According to PBEsol, ordered Si0.5Ge0.125Sn0.375 [#3] has a heat of formation of 0.13 eV/atom. According to HSE06, Sr2CuInO3S [#129] has a calculated energy band gap of 2.00 eV. Experiment gives Sr2CuInO3S (P4/nmm) a band gap of 2.29 eV (powder, diffuse reflectance). At the PET-MAD-S 1.6+D3(BJ) (machine-learned potential) level, cubic HgTe [#216] (-2.4% biaxial strain in the (001) plane) (remark: without LO-TO splitting) shows an ω_max(Γ) of 114 1/cm. In experiments on HgTe (zinc blende, F-43m), the highest zone-centre phonon is 116 cm⁻¹ (film, 1.5 K, resonant Raman scattering). At the r²SCAN level, the rubidium magnesium bismuth chloride RbMgBiCl6 [#149] shows a lowest zone-center optical phonon frequency (negative if imaginary) of 33.00 1/cm, an ε∞ (isotropic average) of 2.783, a directionally averaged long-wavelength refractive index of 1.668 and a birefringence (ne − no) of -0.138. According to r²SCAN, Mg3Hg2SSe4 [R3m] has a me* of 0.10 m_0. According to HSEsol, InGaBP3 [Imm2] has a calculated energy band gap of 1.14 eV. At the r²SCAN level, Y2IrSi [Amm2] (-2% uniaxial strain along [001]) shows a lowest zone-center optical phonon frequency (negative if imaginary) of 88.76 1/cm. At the DD-r²SCANH level, Sr2Ca4Te3Se3 [C2/m] shows a calculated energy band gap of 3.17 eV. At the MS-B86bl level, the molybdenum iron silicide MoFe3Si2 [#123] shows a density of states N(E) averaged over approximately EF ± 0.4 eV of 0.484 states/eV per atom. According to AM05, the lithium thallium sulfide LiTlS [#156] (+1.12% shear strain between [0001] and [1-100]) has an ε∞ (isotropic average) of 6.474 and a directionally averaged long-wavelength refractive index of 2.544. At the LC-ωPBE level, the sodium lead iridium hydride NaPbIrH6 [#216] shows a mean atomic volume of 11.3 Å³ per atom. At the PBEsol level, the lanthanum scandium phosphide LaScP2 [#166] shows a calculated energy band gap of 0.00 eV. At the PET-OMAD-S (machine-learned potential) level, In3P2As [Pmm2] shows a mean atomic volume of 26.3 Å³ per atom. According to HSE06, the tin telluride SnTe [#131] has a density of states N(E) averaged over approximately EF ± 0.2 eV of 0.432 states/eV per atom. According to HISS+SOC, Ca2Rh [I4/mcm] has a calculated energy band gap of 0.00 eV. According to HSE06, the hafnium zirconium titanium oxide HfZr2TiO8 [#121] has a mean atomic volume of 10.9 Å³ per atom. According to PET-OMat-S (machine-learned potential), the lithium magnesium tin telluride Li2MgSnTe4 [#10] has a heat of formation of -0.61 eV/atom. According to r²SCAN, the beryllium oxide BeO2 [#205] (+2% biaxial strain in the (001) plane, other dimensions held) has an εs of 20.8. At the r²SCAN level, the Mg-Nb-Co compound MgNbCo2 [#123] shows a mean atomic volume of 14.5 Å³ per atom. According to MACE-MPA-0+D3(BJ) (machine-learned potential), the yttrium indium aluminum sulfide Y2InAlS6 [#146] (remark: without LO-TO splitting) has an ω_max(Γ) of 330 1/cm. According to BEEF-vdW, Hg4SSeTe2 [#121] (-1.2% uniaxial strain along [110]) has a calculated energy band gap of 0.00 eV. At the PBEsol level, GaAlBSb3 [Imm2] shows a bulk elastic modulus of 64 GPa. At the r²SCAN+D3(BJ) level, the calcium bismuth zirconium oxide CaBi2ZrO6 [#146] (at 3 GPa) (remark: without LO-TO splitting) shows an ω_max(Γ) of 666 1/cm. At the LDA level, the Sc-Co-Ga compound Sc3Co2Ga [#123] (remark: doubtful: it includes the strain energy of another functional's geometry) shows a heat of formation of -0.44 eV/atom. According to HSE06, fergusonite LaNbO4 [#15] (+2.4% biaxial strain in the (001) plane) has a calculated energy band gap of 5.76 eV. Experimentally, unstrained LaNbO4 (monoclinic fergusonite, C2/c) has a band gap of 4.35 eV (powder, UV-vis diffuse reflectance). According to rigid-ion Morse (force field), Mg2SiO4 [#227] has a mean atomic volume of 9.7 Å³ per atom. When Mg2SiO4 (Fd-3m) is measured, the volume is 9.36 Å³/atom (diffraction). At the LDA+U level, Li2TiN2 [P-3m1] (+2.4% uniaxial strain along [1-100], other dimensions held) shows a lowest zone-center optical phonon frequency (negative if imaginary) of 177.2 1/cm, an ε∞ (isotropic average) of 8.589 and a directionally averaged long-wavelength refractive index of 2.931. According to r²SCAN+rVV10, the cesium lead bromide Cs2PbBr4 [#12] (+2% biaxial strain in the (010) plane) has a calculated energy band gap of 3.34 eV. According to GW (G0W0 from HSE06), CdCN2 [#166] has a calculated direct band gap of 4.258 eV. At the B3LYP level, InAl2NP2 [#119] (+1.5% shear strain between [100] and [001]) shows a calculated direct band gap of 1.549 eV. At the vdW-DF level, ordered Cs0.5Rb1.5Te [#115] shows a hole conductivity effective mass (directional harmonic mean) of 2.215 m_0. According to MACE-MPA-0 (machine-learned potential), the magnesium silver tin selenide MgAg2SnSe4 [#121] has a mean atomic volume of 28.4 Å³ per atom.